Calculated properties

In₂SeS (Cm, #8), 2D form, 1-layer-thick film; PET-OMAD-S+D3(BJ) (machine-learned potential); cleaving energy: 0.48 J m⁻²
Sc4AlInN6 (Cm); PBEsol; ρ_calc: 5.114 g/cc; average distance from each atom to its closest neighbor: 2.183 Å; a-axis lattice constant: 16.30 Å; lattice constant b: 3.141 Å; unit-cell parameter c: 5.451 Å; β (conventional cell): 109.2 deg
TlBiSeTe (R3m, #160), (11-20) facet, 4.4 Å thick film; PBEsol; IP: 4.79 eV
Ga₂Al₃As₅ (R3m, #160); PBE; formation energy: -0.43 eV per atom
BaFeCoAs₂ (I-4m2, #119); r2SCAN+rVV10 (remark: doubtful: the average over energy may be far from the value at the Fermi level itself, and can even change the other way); D(E) averaged from about 0.4 eV below to about 0.4 eV above EF: 0.582 states/eV per atom
A15 Nb₃Rh; r2SCAN; D(E) averaged from about 0.4 eV below to about 0.4 eV above EF: 0.785 states/eV per atom
H₂MnO₂, 2D form; HSE06; calculated max. energy gap near EF: 1.897 eV; calculated HOMO-LUMO gap: 1.897 eV; largest local magnetic moment (spin contribution): 4.593 μ_B
BeTa₃Ga (C2/m, #12), substitutional Al on the Ga site, 1/6 substitution; MACE-MPA-0 (machine-learned potential); substitution energy: 0.18 eV
tetragonal BaFe₂As₂ (I4/mmm, #139), (101) facet, 7.6 Å thick film; PBE; work function φ: 3.17 eV [expt.: BaFe2As2 (122-type iron arsenide, I4/mmm): work function = 1.8 eV ((001) face, photoemission spectroscopy)]
WS₂, substitutional Cl on the S site in a sheet, 1/24 substitution; PET-OMat-S (machine-learned potential); substitution energy: 0.63 eV
TaWTe₄ (P-6m2, #187); r2SCAN; D(E) averaged from about 0.4 eV below to about 0.4 eV above EF: 0.411 states/eV per atom
Ga₂Al₂NAsP₂ (Pm, #6); PBE; ρ_calc: 3.764 g/cc; average distance from each atom to its closest neighbor: 2.180 Å; a-axis lattice constant: 6.509 Å; lattice constant b: 3.779 Å; unit-cell parameter c: 6.538 Å; β (conventional cell): 109.2 deg
Zr₃CN (R3c, #161), substitutional S on the C site, 12.5% S doping; PBEsol; D(E) averaged from about 0.4 eV below to about 0.4 eV above EF: 0.574 states/eV per atom
spinel Sn₃N₄, neutral N vacancy, simulation box of 28 atoms; PBE+D3 (remark: doubtful); total spin moment ms of the cell: 0.333 μ_B; largest local magnetic moment (spin contribution): 0.028 μ_B
CoSi2, (111) film, about 9 Å thick, with Cu for the outermost Si; PBEsol; average distance from each atom to its closest neighbor: 2.254 Å; distance between the outermost atomic planes: 7.492 Å; distance from a substituent to the closest unsubstituted atom of the slab: 2.320 Å
Y₂AlIn₅ (I4/mmm, #139); r2SCAN; D(E) averaged from about 0.4 eV below to about 0.4 eV above EF: 0.382 states/eV per atom; isotropic shear modulus μ (Hill approximation): 30.46 GPa; Young's modulus E in the Hill approximation: 78.47 GPa; energy of mixing ΔE_mix (reference states: YAl₃ and YIn₃, both in space group Pm-3m): 29.05 meV/atom; isotropic Poisson ratio (VRH): 0.288; speed of sound (longitudinal, polycrystalline): 3.874 km/s
B19 TiPt (Pmma, #51), (100) facet, 11.4 Å thick film; PET-OMAD-S (machine-learned potential); surface energy: 1.98 J m⁻²
MoSSe (Imm2, #44), 2D form, 1-layer-thick film; optB88-vdW; E_vac − E_CBM: 4.19 eV
CoAl (P6₃/mmc, #194), (10-10) facet, 9.3 Å thick film; PBEsol (remark: doubtful: the cells may differ in a second way, such as a distortion that only some of them made, so their differences needn't come from the stated change); work function φ: 4.25 eV
Na₂TaNbO₆ (R3, #146), substitutional Mn on the Na site (site 2 of 2), 1/6 substitution; PBE (remark: doubtful: the moment doesn't fit the electron count, so bands are partly filled on this k-mesh); total spin moment ms of the cell: 4.747 μ_B; largest local magnetic moment (spin contribution): 4.449 μ_B
rhombohedral perovskite KNbO₃, substitutional Ti on the Nb site, 1/7 substitution; r2SCAN (remark: doubtful: it includes the strain energy of another functional's geometry); substitution energy: 1.22 eV
alpha-CaAlF₅ (C2/c, #15), neutral F vacancy (site 1 of 3), 28-atom host supercell, chemical potentials taken from the elemental phases; PBE; formation energy: 6.65 eV
InGaN2 (R-3m), (11-20) surface, 9.4 Å film; LAK; work function φ: 4.83 eV
ZnCd₃Te₄ (P-43m, #215); bond-order (force field); energy of mixing ΔE_mix (reference states: ZnTe and CdTe, both in space group R3m): 10.14 meV/atom
Cd₂AsCl (P3m1, #156); MACE-MPA-0 (machine-learned potential) (remark: doubtful: it relaxed to a cell whose proportions differ from the given one's by over 8%); atomic volume: 31.9 Å³/atom
CaCdBr₄ (P2/m, #10), 2D form, 2-layer stack; r2SCAN+D3(BJ)-ATM; cleaving energy: 0.16 J m⁻²
Mg₂Hg₃ZnTe₆ (Cm, #8); SevenNet-l3i5 (machine-learned potential); formation energy: -0.45 eV per atom
InCu3O2 (R-3m); PBEsol; second-order elastic constant C33: 85.00 GPa; second-order elastic constant C44: 4.53 GPa
TaV (Pm-3m, #221); PBEsol; D(E) averaged from about 0.4 eV below to about 0.4 eV above EF: 1.521 states/eV per atom; directionally averaged bare plasma frequency: 8.386 eV; (ρλ)_avg over directions: 3.777 10⁻¹⁶ Ω m²; ΔH_mix from the Im-3m end members V and Ta: 25.18 meV/atom
GaAl₃As₃Sb (R3m, #160), neutral antisite As on the Al sublattice, simulation box of 32 atoms; PBEsol; calculated HOMO-LUMO gap: 0.109 eV
WSe₂, substitutional Nb on the W site in a sheet, 14.3% Nb doping; r2SCAN; distance between the outermost atomic planes: 3.328 Å; average nearest-neighbor distance at the 6-coordinate dopant site: 2.582 Å; relative variation of the area per atom: 1.547 %
SnGe₂SeTe₂ (P3m1, #156), (11-20) facet, 4.2 Å thick film; PBEsol; IP: 4.52 eV